DFT (r2SCAN) predicts that monoclinic NiSi2V2 (C2/m) has an a-axis length of 9.252 Å, a b lattice parameter of 3.545 Å and a cell parameter along the c axis of 8.660 Å.
DFT (PBEsol) gives LiBaBiI6 (P312) a G_Hill of 5.81 GPa, an isotropic Young's modulus in the Voigt–Reuss–Hill (VRH) scheme of 15.72 GPa, a C11 of 28.12 GPa, a C12 of 15.71 GPa, a C13 of 13.94 GPa and a C33 of 20.65 GPa.
DFT (r2SCAN) gives a K substitutional on Ba (K_Ba) (next to 3 Ba, 12 Mg and 1 Sr) in trigonal ordered Ba0.75Sr0.25Mg2 (P3m1) (site fraction 1/9) a substitutional energy of 0.74 eV.
As measured, Ir2S3 (Pbcn) has a formation enthalpy of -56 kcal/mol (298 K). vdW-DF2 predicts that orthorhombic Ir2S3 (Pbcn) (remark: doubtful: it includes the strain energy of another functional's geometry) has a formation energy from the elements of -0.36 eV per atom.
DFT (PBEsol) gives YHfP2 (R-3m) a min. optical phonon freq. at Γ (imag. as negative) of 128.9 cm⁻¹.
Measurements on PtTe2 (1T monolayer, P-3m1) find a band gap of 0.51 eV (monolayer, film, scanning tunneling spectroscopy). DFT-LDA predicts that a sheet of monoclinic PtTe2 (C2/m) (1 monolayer) has a theoretical band gap of 0.61 eV.
DFT (PBEsol) predicts that a Bi substitutional on Si (Bi_Si) (site 1 of 3) in tetragonal Ni2Si3V (P-4m2) (8.33% Bi-doped) has an a-axis length of 3.832 Å, a cell parameter along the c axis of 5.599 Å, an average of the 4 shortest interatomic distances from the doping site of 2.516 Å and a relative variation of the volume per atom of 4.327 %.
PET-OMat-S (machine-learned potential) predicts that trigonal Ba3Fe2O9Zr (P-3m1) has a B_0 of 122 GPa.
HISS gives tetragonal F4Fr5H (001) (I4/m) (12.3 Å slab) a theoretical direct gap E_g,dir of 3.611 eV.
In experiments on bulk Ti7Nb3 (phase not stated), the band gap is 0 eV (a metal, no gap). hybrid DFT (HSE06) gives the (100) surface of Ti7Nb3 (C2/m) (13.0 Å film) a theoretical band gap of 0.00 eV.
DD-RSH-CAM predicts that an Ag substitutional on Hg (Ag_Hg) in orthorhombic ordered Mg0.75Hg0.25Se (Pmn2_1) (site fraction 1/4) has a theoretical maximum gap around the Fermi energy of 2.087 eV, a theoretical energy of the lowest unoccupied state relative to the highest occupied state of 0.879 eV, a net spin magnetisation per cell of 1 Bohr magnetons and a maximum local spin moment of 0.219 Bohr magnetons.
r²SCAN+D3(BJ) predicts that a neutral Al vacancy in VAl2Cl8 (C2/c) (44-atom cell, from the pure elements) has an E_form of 4.57 eV.
DFT (r2SCAN) gives the (010) surface of YTaN2 (Pnma) (4.8 Å film) a density of states within about 0.2 eV of the Fermi energy of 0.516 states/eV per atom.
r²SCAN+SOC gives the (010) surface of NbWPd2Si2 (P21/m) (5.5 Å film) a theoretical band gap of 0.00 eV.
DFT (r2SCAN) predicts that cubic Nb2VW (110) (Fm-3m) (6.7 Å slab) has a density of states within about 0.2 eV of the Fermi energy of 1.212 states/eV per atom.
hybrid DFT (HSE06) gives a neutral Bi vacancy in Sc2BiTe (R-3m) (28-atom cell, from the pure elements) (remark: doubtful: it includes the strain energy of another functional's geometry) an E_form of 3.17 eV.